At the r²SCAN level, Be15MoO16 in I-43m (no spin) shows a formation energy of -2.65 eV/atom. At the DD-r2SCANH level, KBePO4 in Pna21, No. 33 shows a theoretical band gap of 9.80 eV. At the r²SCAN level, CaCu4Al2 in I4/mmm, No. 139 shows a bulk modulus of 102 GPa. At the r²SCAN level, MnFeCo2 in Fm-3m, No. 225 shows a volume of 11.5 Å³/atom. According to r2SCAN+rVV10, trigonal Na4Ti5O12 has a bulk modulus of 151 GPa. At the DD-r2SCANH with spin-orbit coupling level, CaGaAlSe4 in P4/nbm, No. 125 shows an excess of the least direct gap over the band gap by DD-r2SCANH of 0.08 eV. According to r²SCAN, double perovskite Sr2AlNbO6 has a volume of 11.8 Å³/atom. According to the study of a defect (r2SCAN+rVV10, against HSE06's band edges), the Fe interstitial in Bi4Te3Se3 in R3m, No. 160 has a defect's formation energy in mid-gap, under the growth that favours it of 0.58 eV and an interstitial's formation energy in mid-gap, from its element of 0.55 eV. At the r²SCAN level, the (110) surface of Fe11Ru5 in P4/mmm, No. 123 shows a surface energy of 2.56 J/m2. According to r2SCAN+U, with Gd³⁺ and U = 5 eV, Gd2Hg in I4/mmm, No. 139 (U: 5, valence: 3) has a position of the highest filled 4f level by r2SCAN+U of -8.4 eV and a position of the lowest empty 4f level by r2SCAN+U of 3.5 eV. At the HSE06 level, Rh2O3(II)-type Ga2O3 shows a theoretical band gap of 4.33 eV. Experimentally, Ga2O3 (C2/m) has a band gap of 4.8 eV (approximate). At the vdW-DF3-opt2 level, NaSn2P2 in R-3m, No. 166 shows a net magnetic moment of 0.00 μB/atom. According to r²SCAN, TiAg20Au15 in Pmm2, No. 25 (remark: the magnetic order is undecided) has a largest atomic moment of 1.15 μB, a magnetisation of 0.03 T and a size of the spin polarisation at Fermi level of 10 %. According to r²SCAN, Hf6NiSb2 in P-62m, No. 189 has a density of 12.36 g/cm³, an energy above competing phases of -67 meV/atom, a cohesive energy of 5.87 eV/atom and a states at Fermi level of 0.54 per eV per atom. According to r²SCAN, LaNbSi3 in P63/mmc, No. 194 has a mean energy of a set of vacancies of 2.10 eV. According to HSE06, SrZn2As2 in P-3m1 has a theoretical band gap of 1.14 eV. At the r2SCAN+rVV10 level, Sr3Sn4Sb in I4/mcm shows a net magnetic moment of 0.00 μB/atom. At the r2SCAN+rVV10 level, GaAlSb2 in I-42d, No. 122 shows a density of 4.90 g/cm³, an energy above competing phases of 3 meV/atom and a cohesive energy of 3.31 eV/atom. At the PBEsol level, Y2Ir2Ga in Immm, No. 71 shows a net magnetic moment of 0.00 μB/atom. At the RPBE level, the (111) surface of Ni2Zn3Si in Fd-3m, No. 227 (remark: on (111), next to Si and Zn) shows a barrier to splitting gaseous H2 in RPBE of 0.58 eV, a transition-state energy for splitting H2 in RPBE of 0.58 eV and an energy of H2's fragments side by side in RPBE of -0.31 eV. According to PBE0, Ba15SrO4F24 in Cm, No. 8 has a theoretical band gap of 5.78 eV. At the the study of a defect in HSE06 (with r2SCAN+rVV10's lattice and size correction) level, F on the Se site in Zn4TeSe3 in R3m, No. 160 shows a defect's acceptor level by HSE06, above the valence-band top of 1.18 eV, a defect's deepest level by HSE06, from the nearer band edge of 0.38 eV and a F's donor level below the conduction-band bottom, by HSE06 of 0.38 eV. According to r²SCAN, Li3Tl in Fm-3m, No. 225 has a volume of 18.4 Å³/atom. Measurements on it find a volume of 18.55 Å³/atom (diffraction). According to RPBE, the (131) surface of NiCuAl in Cmcm, No. 63 (NSP calculation) has a surface energy of 1.40 J/m2. At the r2SCAN+U level, the (01-12) surface of V2Mo2O11 in R-3m, No. 166 (remark: perhaps lowered by a distortion) shows a surface energy of 0.09 J/m2. According to r²SCAN, Y2Zn2Te in P-6m2, No. 187 has a net magnetic moment of 0.00 μB/atom. At the r²SCAN level, Al2CTe in I-42d, No. 122 shows a volume of 18.6 Å³/atom. According to r²SCAN, the (12-31) surface of Zr4Ti3 in P63/m, No. 176 has a surface energy of 1.85 J/m2. At the r²SCAN level, LaZrSbO6 in P312, No. 149 shows a bulk modulus of 137 GPa. According to HSE06, CuCd2InS4 in I-42m, No. 121 has a theoretical band gap of 1.50 eV. At the r2SCANh level, ScIn8Ga16Al7O48 in C2, No. 5 shows a net magnetic moment of 0.00 μB/atom. At the r²SCAN level, AgRhS2 in R3m, No. 160 shows a shear modulus of 28 GPa and a Young's modulus of 77 GPa.